Simulation summary

| Formula | Symmetry | Method | Remark | Result | experiment |
|---|---|---|---|---|---|
| InCuSe2 | Pmm2, #25 | PBE | - | density 5.490 g/cm^3; average nearest-neighbor distance ⟨d_NN⟩ 2.501 Å | InCuSe2 (I-42d): density 5.75 g/cm³ |
| Al4In4NP7 | Cm, #8 | PBE | - | density 3.755 g/cm^3; average nearest-neighbor distance ⟨d_NN⟩ 2.328 Å; unit cell dimension a 25.97 Å; cell length b 3.975 Å; unit-cell edge length c 6.866 Å; conventional unit-cell parameter β 95.34 degrees | - |
| Sn3Au3Si | Cm, #8 | r2SCAN | - | density 10.21 g/cm^3; average nearest-neighbor distance ⟨d_NN⟩ 2.672 Å; unit cell dimension a 13.45 Å; cell length b 4.114 Å; unit-cell edge length c 5.751 Å; average Au-site bond length (first coordination sphere) 3.067 Å | - |
| NiFe | Pm-3m, #221 | PBE | - | density 8.206 g/cm^3; average nearest-neighbor distance ⟨d_NN⟩ 2.469 Å; unit cell dimension a 2.851 Å; average of the 8 shortest interatomic distances from the Ni site 2.469 Å | NiFe (tetrataenite, P4/mmm): density 8.28 g/cm³ |
| ordered SrZr0.5Ti0.5O3 | P4mm, #99 | PBEsol | - | density 5.221 g/cm^3; average nearest-neighbor distance ⟨d_NN⟩ 2.094 Å; unit cell dimension a 3.996 Å; unit-cell edge length c 8.171 Å; d_min(Ti–any atom) 1.805 Å | - |
| NbPF | Cmmm, #65 | PBEsol | - | density 5.001 g/cm^3; average nearest-neighbor distance ⟨d_NN⟩ 2.264 Å; unit cell dimension a 7.658 Å; cell length b 9.202 Å; unit-cell edge length c 2.693 Å; average of the 3 shortest interatomic distances from the P site 2.499 Å | - |
| Ru2Th | Fd-3m, #227 | PBEsol | - | density 13.30 g/cm^3; average nearest-neighbor distance ⟨d_NN⟩ 2.830 Å; unit cell dimension a 7.569 Å; average of the 6 shortest interatomic distances from the Ru site 2.676 Å | a = 7.649 Å (MgCu2 type) |
| Pb2SnTiO6 | P4/mmm | PBE | - | density 8.475 g/cm^3; average nearest-neighbor distance ⟨d_NN⟩ 2.155 Å; unit cell dimension a 4.058 Å; unit-cell edge length c 8.055 Å; average of the 6 shortest interatomic distances from the Sn site 2.050 Å | - |
| ReCrBa2O6 | Fm-3m, #225 | PBE | doubtful | density 7.807 g/cm^3; average nearest-neighbor distance ⟨d_NN⟩ 2.165 Å; unit cell dimension a 8.031 Å; average of the 12 shortest interatomic distances from the Ba site 2.840 Å | - |
| ordered PbTi0.5Hf0.5O3 | Amm2, #38 | PBEsol | doubtful | density 9.247 g/cm^3; unit-cell edge length c 8.247 Å; average of the 6 shortest interatomic distances from the Hf site 2.069 Å | - |
| SiZrN2 | P4/mmm, #123 | PBEsol | - | density 5.499 g/cm^3; average nearest-neighbor distance ⟨d_NN⟩ 2.223 Å; unit cell dimension a 3.144 Å; unit-cell edge length c 4.500 Å; average of the 6 shortest interatomic distances from the Si site 2.232 Å | - |
| YAgOS | I-4m2 | PBE | - | density 5.540 g/cm^3; average nearest-neighbor distance ⟨d_NN⟩ 2.490 Å; unit cell dimension a 5.221 Å; unit-cell edge length c 10.77 Å; average Y-site bond length (first coordination sphere) 2.555 Å | - |
| Ga3N2As | I-4m2, #119 | PBEsol | - | density 5.938 g/cm^3; average nearest-neighbor distance ⟨d_NN⟩ 2.067 Å; unit cell dimension a 3.464 Å; unit-cell edge length c 14.55 Å; average of the 4 shortest interatomic distances from the N site 2.012 Å | - |
| Ni3IrSi2 | P-3m1, #164 | PBE | - | density 10.07 g/cm^3; average nearest-neighbor distance ⟨d_NN⟩ 2.381 Å; unit cell dimension a 3.947 Å; unit-cell edge length c 5.191 Å; average of the 14 shortest interatomic distances from the Ir site 2.647 Å | - |
| ordered AlTe0.5Se0.25S0.25 | P3m1, #156 | PBE+D3(BJ) | - | density 3.701 g/cm^3; average nearest-neighbor distance ⟨d_NN⟩ 2.519 Å; unit cell dimension a 3.856 Å; unit-cell edge length c 16.53 Å; average of the 4 shortest interatomic distances from the Al site 2.541 Å | - |
| AlSc2YN4 | Cccm, #66 | PBE | - | density 4.616 g/cm^3; average nearest-neighbor distance ⟨d_NN⟩ 2.206 Å; unit cell dimension a 6.469 Å; cell length b 9.002 Å; unit-cell edge length c 6.469 Å | - |
| Bi2Te3 | R-3m, #166 | PBE+D3(BJ) | - | density 7.904 g/cm^3; average nearest-neighbor distance ⟨d_NN⟩ 3.104 Å; unit cell dimension a 4.387 Å; unit-cell edge length c 30.28 Å; average of the 6 shortest interatomic distances from the Bi site 3.155 Å | density 7.7 g/cm³ (rhombohedral, 293 K), a = 4.38, c = 30.6 Å (tellurobismuthite, natural mineral, trace Se, X-ray powder diffraction) |
| B2 RuTa | - | PBE | - | density 14.65 g/cm^3; average nearest-neighbor distance ⟨d_NN⟩ 2.748 Å; unit cell dimension a 3.174 Å; average of the 8 shortest interatomic distances from the Ta site 2.748 Å | a = 3.187 Å (diffraction); RuTa (L1_0, P4/mmm): density 14.83 g/cm³ |
| Hg2SnS3 | Immm, #71 | PBEsol | - | density 8.059 g/cm^3; average nearest-neighbor distance ⟨d_NN⟩ 2.749 Å; unit cell dimension a 3.933 Å; cell length b 5.498 Å; unit-cell edge length c 11.74 Å; average of the 6 shortest interatomic distances from the Hg site 2.769 Å | - |
| Pd3Co2Si10 | I4/mmm, #139 | PBEsol | - | density 5.551 g/cm^3; average nearest-neighbor distance ⟨d_NN⟩ 2.379 Å; unit cell dimension a 3.820 Å; unit-cell edge length c 29.44 Å; average of the 8 shortest interatomic distances from the Pd site 2.482 Å | - |
| KYAg8 | C2/m | PBE | - | density 7.212 g/cm^3; average nearest-neighbor distance ⟨d_NN⟩ 2.879 Å; unit cell dimension a 13.65 Å; cell length b 4.501 Å; unit-cell edge length c 7.783 Å; conventional unit-cell parameter β 107.4 degrees | - |
| Zn3SeTe2 | Immm, #71 | PBEsol | - | density 6.902 g/cm^3; average nearest-neighbor distance ⟨d_NN⟩ 2.700 Å; unit cell dimension a 3.872 Å; cell length b 5.550 Å; unit-cell edge length c 11.87 Å; average of the 6 shortest interatomic distances from the Zn site 2.774 Å | - |
| Li2PtSb | F-43m | PBEsol | doubtful | density 8.883 g/cm^3 | - |
| TaAlO4 | I41/amd, #141 | PBEsol | - | density 7.118 g/cm^3; average nearest-neighbor distance ⟨d_NN⟩ 1.779 Å; unit cell dimension a 6.398 Å; unit-cell edge length c 6.199 Å; average of the 4 shortest interatomic distances from the Al site 1.733 Å | TaAlO4 (alumotantite, Pbcn): density 7.47 g/cm³ |